Compound & Symmetry & Case & Theory & Remark & E_vac − E_VBM [eV] & lab value \\
\hline
(100) GeSiO4 surface & #4 & 8.8 Å film & PBE+D3(BJ) & - & 8.3 & - \\
(001) B1 KH surface & - & 11.2 Å film & optB88-vdW & - & 3.8 & - \\
W2S3Se & Cm & sheet, 1 layer & r2SCAN+rVV10 & doubtful & 5.9 & - \\
(111) c-Si surface & - & 9.5 Å film, hydrogen-capped & HSE06 & - & 5.2 & - \\
(110) zinc-blende AlAs surface & - & 12.2 Å film & PBE & - & 5.3 & AlAs (F-43m): ionisation energy = 6 eV \\
KO3Br & R3m & (11-20) surface, 18.1 Å film & HSE06 & - & 7.3 & - \\
ScYN2 & P4/mmm & (110) surface, 7.0 Å film & PBE & - & 3.1 & - \\
Bi2Sb2SeS3Te2 & - & sheet & HSE06@PBE & doubtful & 6.1 & - \\
Al4P3N & - & freestanding sheet & RPBE & - & 5.1 & - \\
SnSb2Te4 & R-3m & sheet, 2 layers & LDA & - & 4.8 & - \\
(11-20) In2AlNP2 surface & #156 & 7.7 Å film & PBEsol & - & 5.4 & - \\
(110) zinc-blende GaP surface & #216 & 7.8 Å film & PBEsol & - & 5.4 & ionisation energy = 5.95 eV ((110) face) \\
(11-20) CdZnSe2 surface & #160 & 4.1 Å film & HSE06@PBE & - & 6.4 & - \\
ZrSnS4 & Imma & (110) surface, 10.2 Å film & PBE & - & 6.2 & - \\
(11-20) LiCl surface & #186 & 9.8 Å film & PBE & - & 7.6 & - \\
(100) InGaAlAs3 surface & #44 & 8.3 Å film & TPSS & - & 5.0 & - \\
(100) AlNO4 surface & #4 & 11.6 Å film & r2SCAN & - & 7.7 & - \\
Ge3Si3P4As2 & #8 & freestanding sheet, 2 layers & PBE+D3(BJ) & doubtful & 5.0 & - \\
(11-20) Cd2PCl surface & #156 & 8.6 Å film & r2SCAN & - & 5.5 & - \\
GaAlN2 & P3m1 & (11-20) surface, 9.4 Å film & PBE+D3(BJ) & - & 5.9 & - \\
SnGeS2Se2 & - & sheet & RPBE+D3 & doubtful & 5.8 & - \\
4H-SiC & P63mc & (10-10) surface, 10.7 Å film, hydrogen-capped & PBE & - & 5.0 & - \\
Al3PAs2 & P3m1 & (11-20) surface, 6.0 Å film & r2SCAN & - & 5.6 & - \\
AuI & #138 & freestanding sheet, 1 layer & PBE+D3(BJ) & - & 4.9 & - \\
Cu2WS4 & - & S-site As in a sheet, 12.5% As & r2SCAN & doubtful & 5.6 & - \\
(11-20) LuCuNI surface & #156 & 7.4 Å film & HSEsol & - & 4.7 & - \\
CdGeCl6 & #146 & freestanding sheet, 2 layers & r2SCAN+rVV10 & doubtful & 8.1 & - \\
In2TeS & - & freestanding sheet & PBE0@PBE & doubtful & 6.4 & - \\
(110) chalcopyrite MgSiN2 surface & - & 6.5 Å film & PBE & - & 5.2 & - \\
hexagonal GaTe & #194 & freestanding sheet, 2 layers & HSE06@PBE & - & 5.2 & GaTe (C2/m): ionisation energy = 4.95 eV \\
(110) chalcopyrite CuInS2 surface & - & 7.9 Å film & HSE06 & - & 5.8 & CuInS2 (I-42d): ionisation energy = 5.05 eV \\
(110) zinc-blende AlSb surface & - & 6.6 Å film & HSE06 & - & 5.3 & ionisation energy = 5.22 eV (single crystal, (110) face, 2e+17 carriers per cm³, 300 K, p-type, photoemission threshold) \\